compound	space group	observed	method	remark	result
β-FeNaO2	-	a = 5.672, b = 7.136, c = 5.377 Å (diffraction, on the paper's own axes)	r2SCAN meta-GGA	-	lattice parameter a 5.669 Å; lattice parameter b 7.066 Å; unit-cell parameter c 5.370 Å
chalcopyrite FeCuS2	-	-	r²SCAN+D4	without LO-TO splitting	highest phonon wavenumber at q = 0 (without LO–TO splitting) 368 cm⁻¹
Rb2TeI6	Fm-3m, No. 225	-	vdW-DF3-opt2	-	average volume per atom 42.5 Å³/atom
Au3Tm	Pmmn, No. 59	-	revPBE	-	heat of formation -0.72 eV per atom
epsilon-SnCu3	Cmcm, No. 63	SnCu3 (phase not stated): formation enthalpy = -8 kcal/mol	PET-MAD (a learned potential that was trained on r²SCAN), at its own relaxed structure and not DFT's	-	heat of formation 0.03 eV per atom
Ru4CeSb12	Im-3, No. 204	-	revPBE	-	μ_spin(Ce) 0.74 Bohr magnetons
kalininite (Cr2ZnS4)	-	saturation moment per atom = 0.8571 μB (single crystal, in a saturating field, 1.5 K, pulsed-field magnetisation)	BLYP	in its own antiferromagnetic order	magnetic moment 0.00 μ_B/atom
C15 Pt2La	Fd-3m, No. 227	volume = 19.43 Å³/atom (diffraction)	PET-MAD (a learned potential that was trained on r²SCAN), at its own relaxed structure and not DFT's	-	average volume per atom 20.0 Å³/atom